Within PET-MAD-S 1.6 (machine-learned potential), a freestanding sheet of ZrSeTe (+1% uniaxial strain in its plane, at right angles to a shortest lattice vector) is found to have an energy relative to the unstrained cell of 0.764 meV/atom and a uniaxial stress, positive in tension of 0.560 N/m. Within DFT-PBE, InAs [Pmmn] is found to have a density of 6.708 g/cm³, a mean distance to the nearest neighbour of 2.863 Å, a lattice constant a of 4.933 Å, a lattice constant b of 5.726 Å, a lattice constant c of 3.325 Å and a shortest distance from In to another atom of 2.863 Å. When InAs (F-43m) is measured, the density is 5.66 g/cm³ (given as specific gravity). Within PET-OMAD-S (machine-learned potential), Ti₂Mo₂CN [I4̄m2] (+1.2% biaxial strain in the (100) plane) is found to have a volume of 12.5 Å³ per atom. TaW₄C₅ [P6̄m2] was studied in DFT-PBE, where its density of states within about 0.2 eV of the Fermi level equals 0.261 states/eV per atom. PtCu₅ [P2/m] was studied in LDA (VWN), where its density of states within about 0.2 eV of the Fermi level equals 0.320 states/eV per atom. Cd₃B₂Pb₃C₂ [P6̄m2] (at 12 GPa) was studied in DFT-PBE, where its density of states within about 0.2 eV of the Fermi level equals 0.335 states/eV per atom. LiTl [Fd-3m] was studied in rVV10, where its volume equals 23.4 Å³ per atom. Experiment gives LiTl (Pm-3m) a volume of 20.07 Å³/atom (diffraction). A sheet of CrAsS4 (+1.5% biaxial strain in its plane) was studied in DFT-r2SCAN (remark: not the ground state), where its electron affinity equals 5.56 eV. Within DFT-PBEsol, HfZrO₄ [Pc] (+2.25% uniaxial strain along [001], other dimensions held) is found to have an energy relative to the unstrained cell of 4.564 meV/atom and a uniaxial stress, positive in tension of 6.359 GPa. Within rVV10, PbSnCl₄ [P4/nmm] is found to have a mean electron mass of 0.36 electron masses. Na5Cl3Br2 [Immm] was studied in DFT-PBEsol, where its hole mass (harmonic mean over directions) equals 1.264 m_e. Within MS2, YAgTi2O6 [I-42m] (on the lattice of ScAgTi2O6) is found to have a calculated smallest direct gap of 1.687 eV. Within DFT-PBE, TaWN₂ [Pmm2] is found to have a density of states within about 0.2 eV of the Fermi level of 0.387 states/eV per atom and a mean Fermi velocity of 5.124 10⁵ m/s. Co2MnGe [Fm-3m] was studied in LDA (VWN), where its net moment equals 1.25 μB per atom. Measurements on it find a saturation moment per atom of 1.25 μB (polycrystal, 4.2 K, magnetisation at 70 kOe). Ti3Nb [I4/mmm] was studied in DFT-PBE, where its density of states within about 0.2 eV of the Fermi level equals 1.674 states/eV per atom, its mean Fermi velocity equals 2.284 10⁵ m/s and its energy relative to the Pm-3m structure equals -1.69 meV/atom. Within DFT-PBE, Mn₂STe [R3̄m] (on the lattice of Cd2STe) is found to have a net moment of 2.45 μB per atom.